formula	space group	system	theory	remark	result	measured
copper vanadium oxide CuV2O6	P-1	(100) slab, 13.8 Å film	PBEsol	-	largest spin moment on one atom 0.548 μB	-
tungsten sulfide WS2	P6_3/mmc	two-dimensional structure, 2 layers	PBE+D3(BJ)	-	electron affinity 3.88 eV	WS2 (R3m): electron affinity 3.62 eV (film, 1 layer, inverse photoemission with UPS)
hafnium telluride HfTe2	-	neutral hafnium vacancy in a sheet, 36-atom cell, Te-rich	PET-MAD-S 1.6 (machine-learned potential)	-	formation energy 2.65 eV	-
(111)-oriented antifluorite Ca2Si surface	-	16.6 Å film	r2SCAN	-	mean distance to the nearest neighbour 3.098 Å; distance between the film's outermost nuclei 14.43 Å; shortest distance between two atoms 3.087 Å	-
gallium aluminum arsenide GaAlAs2	P3m1	(11-20) slab, 8.0 Å film	HSE06@PBE	-	electron affinity 3.66 eV	-
Ta4NbN5	Amm2	O substituting for N (site 4 of 5), 20% O	PBEsol	-	lattice constant a 2.894 Å; lattice constant b 2.925 Å; lattice constant c 25.38 Å; mean distance from the doped site to its 6 nearest neighbours 2.257 Å; change in volume per atom 0.844 %	-
tin carbide SnC	P6_3mc	neutral carbon vacancy (site 2 of 2), 32-atom cell, C-rich	r2SCAN+D3(BJ)	doubtful: it includes the strain energy of another functional's geometry	formation energy 0.85 eV	-
indium gallium aluminum nitride In2GaAlN4	Pm	zinc on the aluminum site, 1 in 4	PBE	doubtful	net spin moment of the cell 0.289 μB; largest spin moment on one atom 0.032 μB	-
Ga8Se7S	P3m1	-	PET-OMat-S+D3(BJ) (machine-learned potential)	-	shear modulus (Hill average) 18.37 GPa; Young's modulus (Hill average) 46.04 GPa; elastic constant C11 92.75 GPa; elastic constant C12 26.81 GPa; elastic constant C13 9.46 GPa; elastic constant C33 37.12 GPa	-
In4SeS3	R3m	-	MACE-MPA-0+D3(BJ) (machine-learned potential)	-	bulk modulus 32 GPa	-
titanium molybdenum nitride TiMoN	P3m1	(11-20) slab, 6.0 Å film	r2SCAN	-	density of states within about 0.2 eV of the Fermi level 0.542 states/eV per atom	-
ZrGa3 intermetallic	I4/mmm	-	r2SCAN	-	density of states within about 0.2 eV of the Fermi level 0.265 states/eV per atom; mean Fermi velocity 7.861 10⁵ m/s	-
3R-Nb2CS2	-	tantalum on the niobium site, 25% Ta	PBE	-	density of states within about 0.4 eV of the Fermi level 0.282 states/eV per atom	-
Pb2TeS	P4/mmm	-	PBE	-	volume 32.0 Å³ per atom	-
rock-salt ZrN	Fm-3m	-	MACE-MPA-0 (machine-learned potential)	-	shear modulus (Hill average) 127.1 GPa; Young's modulus (Hill average) 326.0 GPa; elastic constant C11 482.7 GPa; elastic constant C12 133.6 GPa; elastic constant C44 102.6 GPa	shear modulus 159 GPa (NaCl type), Young's modulus 510 GPa (fcc), C11 471 GPa (rock salt), C12 88 GPa (295 K, neutron scattering), C44 138 GPa (295 K, neutron scattering)
(100)-oriented t-HfO2 surface	-	5.3 Å film	PBE	-	ionization potential 4.58 eV	-
VO2(B)	C2/m	(100) surface, 17.2 Å film	r2SCAN	-	net magnetic moment 0.33 μB per atom	-
Sn3SiS8	C2	-	PBE	-	formation energy -0.37 eV per atom	-
CoPtNi intermetallic	Imm2	-	vdW-DF-cx	-	calculated band gap 0.00 eV	-
ferroelectric LiTaO3	R3c	(11-20) surface, 7.7 Å film	HSE06@PBE	-	calculated smallest direct gap 4.946 eV	bulk LiTaO3 (R3c): smallest direct gap 4.9 eV (298 K)
Bi3SbS6	-	tin on the bismuth site (site 2 of 3) in a sheet, 1 in 6	PBEsol	doubtful	work function 5.48 eV	-
Na2Sn5Bi intermetallic	I4/mmm	-	PBEsol	-	formation energy -0.15 eV per atom	-
ZrSi5N8	I-4	neutral oxygen interstitial, 28-atom cell, from the pure elements	SevenNet-l3i5 (machine-learned potential)	-	formation energy 0.24 eV	-
ZrTiS2Se2	Pm	chlorine on the sulfur site (next to 1 Ti and 2 Zr), 1 in 8	r2SCAN+D3(BJ)	-	substitution energy -0.47 eV	-
(110)-oriented chalcopyrite-type ZnSnSb2 surface	-	6.6 Å film	HSEsol	-	electron affinity 4.82 eV	-
Mg4S2SeTe	Imma	phosphorus on the sulfur site (site 1 of 2), 1 in 8	HSE06	doubtful	net spin moment of the cell 0.000 μB; largest spin moment on one atom 0.000 μB	-
ScAlB2N4	P3m1	-	PBE	-	hole mass (harmonic mean over directions) 0.813 m_e; highest zone-centre vibration of the computed cell 1133 cm⁻¹	-
osmium oxide OsO2	P4_2/mnm	(100) slab, 11.2 Å film	MACE-MPA-0 (machine-learned potential)	-	surface energy 1.75 J/m²	-
indium gallium aluminum arsenide InGaAlAs3	Imm2	(010) slab, 6.2 Å film	PBEsol	-	surface energy 0.71 J/m²	-
Ga3Al3P5As	P1	neutral P interstitial, 24-atom cell, from the pure elements	PBE	-	formation energy 3.31 eV	-
lanthanum titanium bismuth oxide La2TiBiO6	R3	zirconium on the titanium site, 1 in 4	r2SCAN	doubtful: it includes the strain energy of another functional's geometry	substitution energy -0.89 eV	-
Mg3Zn2CdS3Se3	Cm	-	PBE	-	mean electronic relative permittivity 5.392; long-wavelength refractive index (mean over directions) 2.322	-